Ni5Co3Ge2Si2 (space group No. 156) | PET-OMat-S (machine-learned potential) | VRH shear modulus G 51.09 GPa | Hill-averaged Young's modulus 141.1 GPa | single-crystal elastic constant C11 312.2 GPa | single-crystal elastic constant C12 213.9 GPa | single-crystal elastic constant C13 103.5 GPa | single-crystal elastic constant C33 317.6 GPa
NaAsSSe (space group No. 160) | GGA-PBE | VRH shear modulus G 26.15 GPa | Hill-averaged Young's modulus 65.70 GPa | single-crystal elastic constant C11 92.58 GPa | single-crystal elastic constant C12 28.01 GPa | single-crystal elastic constant C13 24.53 GPa
2H-SiGe | DFT-LDA | VRH shear modulus G 55.65 GPa | Hill-averaged Young's modulus 136.0 GPa | relative total energy (R-3m phase taken as zero) 14.32 meV/atom
TiSnPb2O6 (space group No. 107) | MACE-MPA-0 (machine-learned potential) | VRH shear modulus G 17.56 GPa | Hill-averaged Young's modulus 48.93 GPa | single-crystal elastic constant C11 204.4 GPa | single-crystal elastic constant C12 48.56 GPa | single-crystal elastic constant C13 47.46 GPa | single-crystal elastic constant C33 74.03 GPa
L12 Ni3Mn | MACE-MPA-0 (machine-learned potential) | VRH shear modulus G 99.79 GPa | Hill-averaged Young's modulus 255.0 GPa | single-crystal elastic constant C11 285.9 GPa | single-crystal elastic constant C12 144.1 GPa | single-crystal elastic constant C44 125.5 GPa
wurtzite AlN (space group No. 186) | PET-MAD-S 1.6 (machine-learned potential) | VRH shear modulus G 126.5 GPa | Hill-averaged Young's modulus 311.4 GPa | single-crystal elastic constant C11 378.6 GPa | single-crystal elastic constant C12 118.0 GPa | single-crystal elastic constant C13 96.52 GPa | single-crystal elastic constant C33 358.0 GPa; vs expt.: shear modulus 137 GPa (ceramic, 298 K), Young's modulus 310 GPa (ceramic, 99.8% pure), C11 411 GPa (wurtzite, single crystal, Brillouin scattering), C12 149 GPa (wurtzite, 298 K), C13 98.9 GPa (single crystal, 300 K), C33 389 GPa (wurtzite, 298 K)
Hf5SiN8 (space group No. 216) | PET-OMat-S (machine-learned potential) | VRH shear modulus G 91.35 GPa | Hill-averaged Young's modulus 239.9 GPa | single-crystal elastic constant C11 332.0 GPa | single-crystal elastic constant C12 154.8 GPa | single-crystal elastic constant C44 93.23 GPa | ν_H 0.313
BiCuO3 (space group No. 167) | SevenNet-0 (machine-learned potential) | VRH shear modulus G 31.56 GPa | Hill-averaged Young's modulus 84.98 GPa | single-crystal elastic constant C11 165.5 GPa | single-crystal elastic constant C12 108.3 GPa | single-crystal elastic constant C13 69.74 GPa | single-crystal elastic constant C33 85.83 GPa
Zr3Ge3N8 (space group No. 166) | PET-OMAD-S (machine-learned potential) | VRH shear modulus G 111.5 GPa | Hill-averaged Young's modulus 283.8 GPa | single-crystal elastic constant C11 373.6 GPa | single-crystal elastic constant C12 128.9 GPa | single-crystal elastic constant C13 115.2 GPa | single-crystal elastic constant C33 409.5 GPa
In2TeSe (space group No. 160) | PBE+D3(BJ) | VRH shear modulus G 13.28 GPa | Hill-averaged Young's modulus 33.89 GPa | single-crystal elastic constant C11 54.58 GPa | single-crystal elastic constant C12 16.54 GPa | single-crystal elastic constant C13 14.65 GPa | single-crystal elastic constant C33 32.94 GPa
AlIn2P2As (space group No. 156), on the lattice of Ga2AlP2As | PET-MAD-S 1.6 (machine-learned potential) | VRH shear modulus G 29.65 GPa | Hill-averaged Young's modulus 82.65 GPa | single-crystal elastic constant C11 174.3 GPa | single-crystal elastic constant C12 110.1 GPa | single-crystal elastic constant C13 99.41 GPa | single-crystal elastic constant C33 201.5 GPa
FePd (space group No. 166) | MACE-MPA-0 (machine-learned potential) | VRH shear modulus G 64.13 GPa | Hill-averaged Young's modulus 170.1 GPa | single-crystal elastic constant C11 271.1 GPa | single-crystal elastic constant C12 120.7 GPa | single-crystal elastic constant C13 91.54 GPa | single-crystal elastic constant C33 323.4 GPa
GaScN2 (space group No. 166) | PET-OMAD-S (machine-learned potential) | VRH shear modulus G 97.49 GPa | Hill-averaged Young's modulus 254.7 GPa | single-crystal elastic constant C11 424.5 GPa | single-crystal elastic constant C12 143.2 GPa | single-crystal elastic constant C13 106.8 GPa | single-crystal elastic constant C33 412.9 GPa
CaZrFe4 (space group F-43m) | MACE-MPA-0 (machine-learned potential) | VRH shear modulus G 47.78 GPa | Hill-averaged Young's modulus 125.3 GPa | single-crystal elastic constant C11 162.3 GPa | single-crystal elastic constant C12 84.51 GPa | single-crystal elastic constant C44 54.83 GPa
SnSi5 (space group No. 156), on the lattice of GeSi5 | GFN1-xTB (tight binding) | VRH shear modulus G 32.69 GPa | Hill-averaged Young's modulus 88.43 GPa | single-crystal elastic constant C11 147.7 GPa | single-crystal elastic constant C12 78.95 GPa | single-crystal elastic constant C13 67.72 GPa | single-crystal elastic constant C33 177.9 GPa
TiSrO3 (space group No. 221), on the lattice of SrHfO3 | GGA-PBEsol | VRH shear modulus G 74.31 GPa | Hill-averaged Young's modulus 173.8 GPa | single-crystal elastic constant C11 162.4 GPa | single-crystal elastic constant C12 50.18 GPa | single-crystal elastic constant C44 89.68 GPa; vs expt.: unstrained TiSrO3 (Pm-3m): shear modulus 115 GPa, Young's modulus 285 GPa; unstrained TiSrO3 (cubic, Pm-3m): C11 318.1 GPa (single crystal), C12 105 GPa, C44 123.6 GPa (single crystal)
LuZnAlC2 (space group P-4m2) | PET-OMAD-S (machine-learned potential) | VRH shear modulus G 71.77 GPa | Hill-averaged Young's modulus 182.7 GPa | single-crystal elastic constant C11 274.0 GPa | single-crystal elastic constant C12 75.98 GPa | single-crystal elastic constant C13 42.89 GPa | single-crystal elastic constant C33 336.5 GPa
CaLu2S4 (space group No. 227) | MACE-MPA-0 (machine-learned potential) | VRH shear modulus G 14.70 GPa | Hill-averaged Young's modulus 40.79 GPa | single-crystal elastic constant C11 69.95 GPa | single-crystal elastic constant C12 55.41 GPa | single-crystal elastic constant C44 23.49 GPa | ν_H 0.387
In5P4As (space group No. 8) | GFN1-xTB (tight binding) | VRH shear modulus G 23.04 GPa | Hill-averaged Young's modulus 61.75 GPa | ν_H 0.340 | hardness (Vickers, empirical estimate) 3.479 GPa | longitudinal sound velocity v_l (polycrystalline) 4.461 km s⁻¹ | v_t (polycrystal) 2.196 km s⁻¹
WCr3Sb4 (space group No. 10) | MACE-MPA-0 (machine-learned potential) (remark: doubtful: it relaxed to a cell whose proportions differ from the given one's by over 8%) | VRH shear modulus G 37.04 GPa | Hill-averaged Young's modulus 95.52 GPa
CuInAsCl (space group I212121) | PET-MAD-S 1.6 (machine-learned potential) | VRH shear modulus G 16.70 GPa | Hill-averaged Young's modulus 44.47 GPa
CoMnSb (space group I-4m2) | PET-OMat-S (machine-learned potential) (remark: not the ground state) | VRH shear modulus G 42.58 GPa | Hill-averaged Young's modulus 114.3 GPa | maximum zone-centre vibrational frequency of the computational cell 239.7 cm⁻¹ | ν_H 0.342 | longitudinal sound velocity v_l (polycrystalline) 4.724 km s⁻¹ | v_t (polycrystal) 2.313 km s⁻¹
RuNi2AgAl4 (space group R-3m) | PET-OMat-S (machine-learned potential) | VRH shear modulus G 57.32 GPa | Hill-averaged Young's modulus 152.3 GPa | single-crystal elastic constant C11 252.9 GPa | single-crystal elastic constant C12 112.5 GPa | single-crystal elastic constant C13 94.96 GPa | single-crystal elastic constant C33 226.5 GPa
Sb4S3Te3 (space group No. 12) | PET-OMat-S+D3(BJ) (machine-learned potential) | VRH shear modulus G 18.03 GPa | Hill-averaged Young's modulus 45.51 GPa | ν_H 0.262 | longitudinal sound velocity v_l (polycrystalline) 3.142 km s⁻¹ | v_t (polycrystal) 1.784 km s⁻¹ | Debye temperature from elastic constants 193.8 K
AlRu (space group No. 198), on the lattice of RuSi | PET-MAD-S 1.6 (machine-learned potential) | VRH shear modulus G 99.06 GPa | Hill-averaged Young's modulus 258.6 GPa | single-crystal elastic constant C11 356.8 GPa | single-crystal elastic constant C12 153.9 GPa | single-crystal elastic constant C44 97.50 GPa | ν_H 0.305; vs expt.: unstrained AlRu (Pm-3m): shear modulus 106 GPa (polycrystal, experimental column of Table 8), Young's modulus 271 GPa (polycrystal, experimental column of Table 8), Poisson's ratio 0.28 (polycrystal, experimental column of Table 8)
Al2GaIn5As6Sb2 (space group No. 6) | PET-MAD-S 1.6 (machine-learned potential) | VRH shear modulus G 27.65 GPa | Hill-averaged Young's modulus 71.20 GPa | ν_H 0.287 | hardness (Vickers, empirical estimate) 4.176 GPa | longitudinal sound velocity v_l (polycrystalline) 4.220 km s⁻¹ | v_t (polycrystal) 2.305 km s⁻¹
AlGaNP (space group No. 156) | GGA-PBEsol | VRH shear modulus G 48.43 GPa | Hill-averaged Young's modulus 126.6 GPa | single-crystal elastic constant C11 159.1 GPa | single-crystal elastic constant C12 84.03 GPa | single-crystal elastic constant C13 64.18 GPa | single-crystal elastic constant C33 254.8 GPa
AlGa4SbAs4 (space group No. 160) | GFN1-xTB (tight binding) | VRH shear modulus G 25.13 GPa | Hill-averaged Young's modulus 65.72 GPa | single-crystal elastic constant C11 93.98 GPa | single-crystal elastic constant C12 42.74 GPa | single-crystal elastic constant C13 33.26 GPa | single-crystal elastic constant C33 106.6 GPa
Ni8PdMg3 (space group No. 115) | EAM (force field) | VRH shear modulus G 47.26 GPa | Hill-averaged Young's modulus 126.8 GPa | single-crystal elastic constant C11 199.0 GPa | single-crystal elastic constant C12 91.93 GPa | single-crystal elastic constant C13 107.6 GPa | single-crystal elastic constant C33 186.8 GPa
Sc2TaNbO8 (space group C2) | MACE-MPA-0 (machine-learned potential) | VRH shear modulus G 44.20 GPa | Hill-averaged Young's modulus 120.4 GPa | ν_H 0.362 | longitudinal sound velocity v_l (polycrystalline) 5.851 km s⁻¹ | v_t (polycrystal) 2.723 km s⁻¹ | Debye temperature from elastic constants 405.4 K
SrBaF4 (space group P4/mmm) | PET-MAD-S 1.6 (machine-learned potential) | VRH shear modulus G 32.23 GPa | Hill-averaged Young's modulus 83.10 GPa | single-crystal elastic constant C11 106.3 GPa | single-crystal elastic constant C12 42.07 GPa | single-crystal elastic constant C13 45.28 GPa | single-crystal elastic constant C33 114.1 GPa
Sn2CoAu (space group No. 51) | PET-OMat-S (machine-learned potential) | VRH shear modulus G 34.14 GPa | Hill-averaged Young's modulus 90.88 GPa